Computed values

[WC] TaSe2, two-dimensional structure: work function = 4.78 eV
[r²SCAN] B1 YP: volume = 22.9 Å³/atom; vs measured: volume = 22.57 Å³/atom (diffraction)
[r²SCAN] half-Heusler ScNiBi: calculated smallest direct gap = 1.123 eV
[GGA-PBE] HfZrO4 in I-4m2: bulk modulus = 179 GPa
[PET-OMAD-S (machine-learned potential)] In6CrO12 in No. 148: elastic constant C11 = 2.76 GPa, elastic constant C12 = 330.7 GPa, elastic constant C13 = 115.9 GPa, elastic constant C33 = 263.4 GPa, elastic constant C44 = -19.15 GPa
[GGA-PBE] Li4GeCS6 in Cm: mean distance from the Li site to its first shell of neighbours = 2.452 Å
[PBE+D4] In2AlP2As in No. 156: bulk modulus = 67 GPa
[GGA-PBE] wurtzite AlN in No. 186, applied [0001]–[1-100] shear of +2.4%: calculated band gap = 4.03 eV; vs measured: unstrained AlN (wurtzite, P63mc): band gap = 6.0 eV (300 K)
[r²SCAN] Ir2PtPdSi4 in Pm: calculated band gap = 0.00 eV
[GGA-PBEsol] HfSSe, two-dimensional structure: mean in-plane Young's modulus of the sheet = 74.26 N/m
[GGA-PBEsol] ReMoO6 in Pmm2: longest distance from Mo to its first shell of neighbours = 2.034 Å
[GGA-PBEsol] YAlB2N4 in No. 156: density = 4.222 g/cm³, mean distance to the nearest neighbour = 1.714 Å, lattice constant a = 2.945 Å, lattice constant c = 20.27 Å, mean distance from the Y site to its 4 nearest neighbours = 2.120 Å